Simulation summary

According to WC, Ni2Se3 (R-3) has a density of states within about 0.2 eV of the Fermi level of 0.598 states/eV per atom.
According to HISS, CoFe4Pd3 (P4/mmm) has a density of states within about 0.2 eV of the Fermi level of 0.281 states/eV per atom, a spin polarisation near the Fermi level of -32.87 % and a largest spin moment on one atom of 3.528 μB.
At the HSE06 level, Mn5CoNi (R3m) shows a density of states within about 0.2 eV of the Fermi level of 0.790 states/eV per atom.
According to LDA, Co2WZn (P4/mmm) (-2.4% biaxial strain in the (001) plane) has a density of states within about 0.2 eV of the Fermi level of 0.768 states/eV per atom, a mean Fermi velocity of 3.758 10⁵ m/s and a mean in-plane stress, positive in tension of -8.327 GPa.
According to PBEsol, Ag5Tl3 (C2/m) (on the lattice of Ag5Al3) has a density of states within about 0.2 eV of the Fermi level of 0.254 states/eV per atom.
At the PBEsol+SOC level, hcp Ni (P63/mmc) (+1.5% uniaxial strain along [0001]) shows a density of states within about 0.2 eV of the Fermi level of 1.965 states/eV per atom, a largest spin moment on one atom of 0.624 μB and a largest orbital moment on one atom, in size of 0.047 μB. In experiments on unstrained Ni (Fm-3m), the ordered moment is 0.62 μB (for Ni, neutron scattering).
According to optB86b-vdW, Ag7Ir (Fm-3m) (at 12 GPa) has a density of states within about 0.2 eV of the Fermi level of 0.398 states/eV per atom.
According to rMS-RPBEl, NZn (F-43m) has a density of states within about 0.2 eV of the Fermi level of 0.769 states/eV per atom and a mean Fermi velocity of 4.586 10⁵ m/s.
According to r²SCAN, BaMgNi5P2 (P4/mmm) (+1% uniaxial strain along [110], other dimensions held) has a density of states within about 0.2 eV of the Fermi level of 0.631 states/eV per atom, an energy relative to the unstrained cell of 0.384 meV/atom and a uniaxial stress, positive in tension of 0.934 GPa.
According to vdW-DF-cx, Ge3S2Te4 (P3m1) (on the lattice of Hf3S2Te4) has a density of states within about 0.2 eV of the Fermi level of 0.602 states/eV per atom.
According to SCAN, CuSe (I4/m) has a density of states within about 0.2 eV of the Fermi level of 0.349 states/eV per atom.
According to HSE06, Cu2Mg3PtY3 (P-62m) has a density of states within about 0.2 eV of the Fermi level of 0.758 states/eV per atom.
According to HSE06, CoCuPt4Ru2 (P4/mmm) has a density of states within about 0.2 eV of the Fermi level of 0.438 states/eV per atom, a spin polarisation near the Fermi level of 8.02 % and a largest spin moment on one atom of 2.414 μB.
At the PBEsol level, Cr3Si-type GeV3 (+1.8% shear strain between [110] and [001]) shows a density of states within about 0.2 eV of the Fermi level of 1.528 states/eV per atom, an energy relative to the unstrained cell of 0.180 meV/atom and a shear stress of 0.680 GPa.
According to r²SCAN, H3Ru (Pm-3m) has a density of states within about 0.2 eV of the Fermi level of 0.338 states/eV per atom, a mean Fermi velocity of 5.960 10⁵ m/s, a shear modulus (Hill average) of 110.4 GPa, a Young's modulus (Hill average) of 287.6 GPa, an elastic constant C11 of 520.2 GPa and an elastic constant C12 of 104.5 GPa.
At the PBEsol level, F6InZn (R-3) (+2.4% uniaxial strain along [0001], other dimensions held) shows a density of states within about 0.2 eV of the Fermi level of 1.071 states/eV per atom, an energy relative to the unstrained cell of 0.642 meV/atom and a uniaxial stress, positive in tension of 1.518 GPa.
At the HSE06 level, Al4CoNi2Pt (P4mm) shows a density of states within about 0.2 eV of the Fermi level of 0.283 states/eV per atom, a spin polarisation near the Fermi level of -4.86 % and a largest spin moment on one atom of 1.359 μB.
At the AM05 level, Al2In4La3 (C2/m) shows a density of states within about 0.2 eV of the Fermi level of 0.457 states/eV per atom.
At the r2SCAN+D3(BJ) level, ScSe3 (Cmcm) (+2.4% uniaxial strain along [010]) shows a density of states within about 0.2 eV of the Fermi level of 0.154 states/eV per atom, an energy relative to the unstrained cell of 2.037 meV/atom and a uniaxial stress, positive in tension of 1.357 GPa.
According to BLYP, Ni7Pt (P-6m2) (+1.5% uniaxial strain along [11-20]) has a density of states within about 0.2 eV of the Fermi level of 1.892 states/eV per atom, a spin polarisation near the Fermi level of -80.13 % and a largest spin moment on one atom of 0.673 μB.
According to r²SCAN, Cr2Pd3Pt5 (Pm) (spins ferromagnetic) has a density of states within about 0.2 eV of the Fermi level of 1.187 states/eV per atom, a spin polarisation near the Fermi level of 50.29 % and a largest spin moment on one atom of 3.327 μB.
According to rev-vdW-DF2, fluorite-type AuIn2 (+3.6% shear strain between [001] and [110]) (remark: doubtful: the k-mesh, or the interpolation on it, may be too coarse) has a density of states within about 0.2 eV of the Fermi level of 0.348 states/eV per atom and a mean Fermi velocity of 11.23 10⁵ m/s.
According to MS-PBEl, Ag2Al6MoNi (Amm2) (-2% uniaxial strain along [100]) has a density of states within about 0.2 eV of the Fermi level of 0.313 states/eV per atom.
At the rVV10 level, CoHf6Se2 (P-62m) (+1.6% uniaxial strain along [1-100]) shows a density of states within about 0.2 eV of the Fermi level of 0.570 states/eV per atom, an energy relative to the unstrained cell of 2.175 meV/atom and a uniaxial stress, positive in tension of 2.232 GPa.
According to PBEsol, Co5Pd3 (R3m) (at 10 GPa) has a density of states within about 0.2 eV of the Fermi level of 1.021 states/eV per atom, a spin polarisation near the Fermi level of -66.11 % and a largest spin moment on one atom of 1.924 μB.
According to SCAN, GeSe (P6_3/mmc) (-2.4% biaxial strain in the (10-10) plane) has a density of states within about 0.2 eV of the Fermi level of 0.163 states/eV per atom and a mean Fermi velocity of 4.260 10⁵ m/s.
According to optB88-vdW, Al4AsN2Sb (Pmm2) has a density of states within about 0.2 eV of the Fermi level of 0.215 states/eV per atom.
At the SCAN+rVV10 level, AuBiCd2Sn (P3m1) shows a density of states within about 0.2 eV of the Fermi level of 0.430 states/eV per atom.
According to HSE06, C2HfTi2 (P3m1) (at 10 GPa) has a density of states within about 0.2 eV of the Fermi level of 0.204 states/eV per atom.
At the r²SCAN level, L1₂-ordered AgPt3 (+0.5% uniaxial strain along [110]) (remark: doubtful) shows a density of states within about 0.2 eV of the Fermi level of 0.892 states/eV per atom.
At the PBEsol level, Fe4ZnGa3 (R-3m) (-0.8% uniaxial strain along [1-100]) shows a density of states within about 0.2 eV of the Fermi level of 1.180 states/eV per atom, a spin polarisation near the Fermi level of -74.63 %, a largest spin moment on one atom of 1.299 μB, an energy relative to the unstrained cell of 0.454 meV/atom and a uniaxial stress, positive in tension of -1.610 GPa.
According to AM05, Br6KRe (R-3) has a density of states within about 0.2 eV of the Fermi level of 0.614 states/eV per atom, a spin polarisation near the Fermi level of 99.86 % and a largest spin moment on one atom of 1.543 μB.